First-principles data

When the (010) CuHg<sub>2</sub>GaS<sub>4</sub> surface in Cm, #8 is calculated with r2SCAN, the surface energy per unit area is 0.21 J/m^2.
We ran HSE06 on Mg<sub>4</sub>CdTe<sub>5</sub> in I-4, #82 and found that its calculated bandgap energy is 2.95 eV.
We ran r2SCAN+rVV10 on Na2[B(OH)4]Cl in P4/nmm and found that its mean atomic volume is 10.2 Å³ per atom. Experimentally, it has a volume of 10.64 Å³/atom (diffraction).
We ran Boltzmann equation in r2SCAN+U on CuMg<sub>2</sub>V<sub>2</sub>O<sub>8</sub> in P2<sub>1</sub>/c, #14 and found that its proportion of κ<sub>lat</sub> due to intermode phonon tunnelling at room temperature (Boltzmann transport, r²SCAN+U) is 8.11 % and its mean relative phonon linewidth at room temperature (r2SCAN+U) is 1.7 %.
We ran r2SCAN+rVV10 on Sr<sub>6</sub>Y<sub>2</sub>Al<sub>4</sub>O<sub>15</sub> in C2, #5 and found that its shear modulus of elasticity is 60 GPa and its E is 151 GPa.
We ran HSE06+D3 on GaSbS<sub>3</sub> in Cmc2<sub>1</sub>, #36 and found that its total magnetic moment per atom is 0.00 μB per atom.
When Mg2ZnO3 in Immm (temperature: 300, bands: hse06, carriers: electrons, doping: 19) is calculated with perturbation theory (r2SCAN), the ε<sub>inf</sub> specified in the AMSET settings is 3.5.
When Sc<sub>10</sub>Ga<sub>3</sub>Sb<sub>3</sub> in P-62m, #189 is calculated with r2SCAN, the shear modulus of elasticity is 58 GPa and the E is 141 GPa.